First-principles data

* Mg2CdZnO4 (space group C2/m), +1% biaxial strain in the (100) plane: HSE06+D3(BJ)-ATM (remark: doubtful: it includes the strain energy of another functional's geometry) E_strain 5.542 meV per atom
* AuCu3-type ThSn3 (space group Pm-3m), -1% biaxial strain in the (001) plane: DFT-PBEsol volume 25.6 Å³ per atom [measured: unstrained ThSn3 (Pm-3m): volume = 26.31 Å³/atom (diffraction)]
* ordered Sc0.5In0.5N (space group No. 166), +2.4% biaxial strain in the (0001) plane, other dimensions held: DFT-PBE E_strain 18.42 meV per atom, mean biaxial stress (tension positive) 9.858 GPa
* ordered In0.5Ga0.5Se, two-dimensional (2D) nanosheet, +1% biaxial strain in its plane: DFT-PBEsol CBM depth below vacuum 4.29 eV
* Ag (space group No. 225), -3% uniaxial strain along [110]: SCC-DFTB (tight binding) volume 19.2 Å³ per atom [measured: unstrained Ag (Fm-3m): volume = 17.05 Å³/atom (293 K, diffraction)]
* AlGa2BSb4 (space group No. 6): MACE-MPA-0 (machine-learned potential) volume 26.8 Å³ per atom
* ZrSeS, sheet: RPBE CBM depth below vacuum 5.07 eV
* omega-phase Ti: DFT (LDA) volume 15.9 Å³ per atom [measured: Ti (P63/mmc): volume = 17.64 Å³/atom (diffraction)]
* HfTiGe2 (space group Cmmm): vdW-DF-C09 volume 17.2 Å³ per atom
* AuPdGe2 (space group No. 31): DFT-PBEsol ΔE_f -0.23 eV/atom
* rock-salt ZnO (space group Fm-3m), -1% biaxial strain in the (001) plane: DFT (LDA) (remark: without LO-TO splitting) highest optical phonon frequency at Γ 280 1/cm [measured: ZnO (P63mc): highest zone-centre phonon = 552 cm⁻¹ (the silent B1 mode, at 10 K, by inelastic neutron scattering, on a single crystal)]
* Ag2KPS4 (space group No. 121), +1% biaxial strain in the (100) plane: DFT-PBEsol volume 22.1 Å³ per atom [measured: unstrained Ag2KPS4 (I-42m): volume = 22.56 Å³/atom (diffraction)]